First-principles data

[HISS] Au5Zn3 (P4/mmm), at 20 GPa: DOS near EF (about ±0.2 eV) = 0.165 states/eV per atom
[MS2] Hg2Zn2SSe3 (R3m, no. 160) (remark: doubtful: it includes the strain energy of another functional's geometry): E_f = -0.38 eV/atom
[BEEF-vdW] cobalt platinum nickel silicide (CoPt4Ni3Si4) (Pm, no. 6) (remark: doubtful: it includes the strain energy of another functional's geometry): E_f = -0.54 eV/atom
[B3PW91] lanthanum yttrium scandium oxide (La2YScO6) (P-6m2, no. 187), -3% uniaxial strain along [0001]: calculated min. direct gap = 3.408 eV
[PBEsol] platinum sulfide (PtS) (Fm-3m, no. 225): E_f = -0.06 eV/atom [experiment: PtS (cooperite, P42/mmc): formation enthalpy = -81.6 kJ/mol, or -0.423 eV/atom]
[HISS] TiMoPt4Ag2 (P-4m2): calculated electronic band gap = 0.00 eV
[AM05] BaSrMg2In6 intermetallic (C222, no. 21), -4.5% biaxial strain in the (001) plane: DOS near EF (about ±0.2 eV) = 0.355 states/eV per atom
[r2SCAN] L10 NiPt, +4.5% shear strain between [001] and [100]: calculated electronic band gap = 0.00 eV [experiment: unstrained Pt0.5Ni0.5 (alloy, disordered fcc, Fm-3m): band gap = 0 eV (a metal, no gap)]
[WC] MgCo2 intermetallic (Fd-3m, no. 227), spins tetrahedral: magnetization M = 0.00 μ_B/atom
[HSE06] yttrium iron cobalt germanide (Y2FeCoGe4) (C2, no. 5), +0.75% biaxial strain in the (001) plane: DOS near EF (about ±0.4 eV) = 0.454 states/eV per atom
[r2SCAN] A15 Ta3Au: lattice parameter a = 5.216 angstrom, mass density = 17.32 g/cm^3, average distance from each atom to its closest neighbor = 2.685 angstrom, minimum first-shell coordination distance d_min of Ta = 2.608 angstrom, longest Ta bond length in the first coordination shell = 3.194 angstrom [experiment: a = 5.222 Å (Cr3Si type)]
[LDA] DyOF (R-3m, no. 166): DOS near EF (about ±0.2 eV) = 3.768 states/eV per atom, spin polarisation in the vicinity of the Fermi level = -100 %, largest on-site spin moment = 4.883 μ_B
[HSE06] chromium carbide (Cr3C2) (Cmcm, no. 63), +1% biaxial strain in the (001) plane: DOS near EF (about ±0.2 eV) = 0.410 states/eV per atom, strain energy = 3.548 meV atom⁻¹, half-trace of the in-plane stress tensor (compression negative) = 6.328 GPa
[r2SCAN+D3(BJ)] Ti2H3Br3 (Amm2, no. 38): average volume per atom = 21.6 A^3/atom
[r2SCAN] barium cerium germanide (BaCeGe2) (Cmcm, no. 63): DOS near EF (about ±0.2 eV) = 1.165 states/eV per atom, spin polarisation in the vicinity of the Fermi level = 69.61 %, largest on-site spin moment = 1.085 μ_B
[WC] MgHgGe2P4 (I-4, no. 82), +2.4% uniaxial strain along [001], other dimensions held: calculated electronic band gap = 0.95 eV
[vdW-DF-cx] cesium rubidium copper antimonide (CsRb4CuSb2) (R-3m, no. 166): average volume per atom = 39.4 A^3/atom
[PET-OMat-S (machine-learned potential)] CuAg3Au3In5 intermetallic (P3m1, no. 156): E_f = -0.03 eV/atom
[B1WC] Rb3CrH6 (Fm-3m): calculated electronic band gap = 4.07 eV
[rigid-ion Morse (force field)] GeO2 (Pbca): average volume per atom = 9.7 A^3/atom [experiment: GeO2 (P42/mnm): volume = 9.21 Å³/atom (diffraction)]
[MACE-MPA-0 (machine-learned potential)] V3B4 (Immm), +3% uniaxial strain along [001]: average volume per atom = 8.8 A^3/atom [experiment: unstrained V3B4 (Immm): volume = 8.52 Å³/atom (diffraction)]
[r2SCAN] Cd2Zn2Se3Te (C2, no. 5), +1% biaxial strain in the (001) plane, other dimensions held: mh* (harmonic average over directions) = 0.238 m0, strain energy = 1.705 meV atom⁻¹, half-trace of the in-plane stress tensor (compression negative) = 1.170 GPa
[HISS] calcium rhodium germanide (CaRh3Ge2) (P6/mmm, no. 191), -3% uniaxial strain along [0001]: average volume per atom = 16.8 A^3/atom
[WC] AuPAs (P213, no. 198): E_f = 0.06 eV/atom